{"compound": "Pd3Au2Bi", "space_group": "P-3m1, No. 164", "method": "r²SCAN", "volume [Å³/atom]": 17.5}
{"compound": "La2AgScSe5", "space_group": "Cmc21, No. 36", "method": "r2SCAN+rVV10", "volume [Å³/atom]": 24.6}
{"compound": "MgCuP", "space_group": "F-43m", "method": "r²SCAN", "volume [Å³/atom]": 16.2}
{"compound": "ZrNiPdAl5", "space_group": "I4mm", "method": "r²SCAN", "volume [Å³/atom]": 15.2}
{"compound": "BaFeRhP2", "space_group": "I-4m2, No. 119", "method": "r²SCAN", "volume [Å³/atom]": 19.6}
{"compound": "Y6AlSb2", "space_group": "P-62m", "method": "r2SCAN+rVV10", "volume [Å³/atom]": 28.2}
{"compound": "K2CdNp3O12", "space_group": "C2/m", "method": "r²SCAN", "volume [Å³/atom]": 18.6}
{"compound": "Na2BeGeAs2", "space_group": "P3m1, No. 156", "method": "r²SCAN", "volume [Å³/atom]": 21.3}
{"compound": "Sr5(AsO4)3Cl", "space_group": "P63/m", "method": "r²SCAN", "volume [Å³/atom]": 15.7, "expt.": "volume = 15.61 Å³/atom (298 K, diffraction)"}
{"compound": "Sc3Te4", "space_group": "R3m, No. 160", "method": "r2SCAN+rVV10", "volume [Å³/atom]": 28.7}
{"compound": "LiAg5Cl8", "space_group": "I-4, No. 82", "method": "r²SCAN", "volume [Å³/atom]": 22.1}
{"compound": "NdI2Br", "space_group": "C2/m", "method": "r2SCAN+rVV10", "volume [Å³/atom]": 43.5}
{"compound": "GaAsO3", "space_group": "Pcca, No. 54", "method": "r²SCAN", "volume [Å³/atom]": 12.7}
{"compound": "DyFeB4", "space_group": "Pbam, No. 55", "method": "r²SCAN", "volume [Å³/atom]": 9.5}
{"compound": "Sr8AuAs5", "space_group": "I-4, No. 82", "method": "r2SCAN+rVV10", "volume [Å³/atom]": 30.0}
{"compound": "MgPtSi", "space_group": "Pnma, No. 62", "method": "r²SCAN", "volume [Å³/atom]": 16.0}